DFT results

Mo$_2$W$_2$SeTe$_7$ (Pm), -1.5% uniaxial strain along [010] / GLLB-SC / calculated min. direct gap 1.175 eV
ZnSiN2 (P3m1) / HSE06 hybrid DFT / calculated min. direct gap 1.844 eV
HfSiO4 (C2), on the lattice of GeSiO4 / PBE0 / calculated min. direct gap 7.259 eV
GeTi$_3$O$_8$ (C2) / HSE06 hybrid DFT / calculated min. direct gap 5.149 eV
CuAu-I AlGaAs$_2$, +2% uniaxial strain along [001] / HSE06@PBE / calculated min. direct gap 1.916 eV
MoTiLi$_2$O$_6$ (Pmm2) / DFT (PBE) / calculated min. direct gap 1.785 eV
SnGe$_2$Te$_3$ (P$\bar{3}$m1), +2% biaxial strain in the (0001) plane, other dimensions held / DFT (PBEsol) / calculated min. direct gap 0.197 eV
Ga$_8$Se$_7$S (P3m1), -2.4% biaxial strain in the (0001) plane / HSE06@PBE / calculated min. direct gap 2.170 eV
RuSe$_2$ (Pnnm) / GW (G₀W₀@PBE) / calculated min. direct gap 1.155 eV
PtSnS$_4$ (P$\bar{3}$m1), +2.25% biaxial strain in the (0001) plane / PBE0 / calculated min. direct gap 2.517 eV
SnSiO4 (I41/a) / HSE06@PBE / calculated min. direct gap 3.916 eV
Al$_2$InN$_3$ (I$\bar{4}$m2) / revPBE / calculated min. direct gap 1.584 eV
Mg2Zn3Te5 (R3m) / DFT (PBEsol) / calculated min. direct gap 1.362 eV
Na$_3$Cl$_2$Br (P$\bar{6}$m2) / GW (G₀W₀@PBE) / calculated min. direct gap 6.467 eV
Ge2SnMgO4 (P4mm), at 6 GPa / HSE06@PBE / calculated min. direct gap 2.777 eV
cubic SrF$_2$ / GW (G₀W₀@PBE) / calculated min. direct gap 10.37 eV
HfZrO$_4$ (P2$_1$) / DFT-LDA / calculated min. direct gap 3.751 eV
SnSi$_2$Ge$_3$ (I$\bar{4}$m2) / DFT-LDA / calculated min. direct gap 0.250 eV
ZrHfPb$_2$O$_6$ (P4/mmm) / DFT (PBEsol) / calculated min. direct gap 2.288 eV
2H-MoTe$_2$, +1.5% uniaxial strain along [11-20] / HSE06 hybrid DFT / calculated min. direct gap 1.361 eV [expt.: MoTe2 (P63/mmc): smallest direct gap 1.06 eV (roughly, as the A exciton's energy, at an unstated temperature, by spectroscopic ellipsometry, on exfoliated multilayer flakes)]
β-Ga2O3 (C2/m), +2% biaxial strain in the (001) plane / HSE06@PBE / calculated min. direct gap 3.320 eV [expt.: unstrained Ga2O3 (β, C2/m): smallest direct gap 4.9 eV (ARPES)]
PtPdSe4 (P21/c), -1% biaxial strain in the (010) plane / DFT (PBEsol) (remark: doubtful: the gap is so narrow that the bands may be crossed or inverted) / calculated min. direct gap 0.420 eV
CuPt-ordered AlInP$_2$, -3% biaxial strain in the (0001) plane / PBEsol+D3(BJ) / calculated min. direct gap 1.574 eV [expt.: In0.5Al0.5P (zincblende random alloy, F-43m): smallest direct gap 2.6 eV (film, low-temperature optical absorption)]
InTe (P63/mmc), -2.4% biaxial strain in the (0001) plane / PBEsol+D3(BJ) / calculated min. direct gap 0.825 eV [expt.: InTe (P63/mmc): band gap 2.1 eV (film, 1 layer, scanning tunnelling spectroscopy)]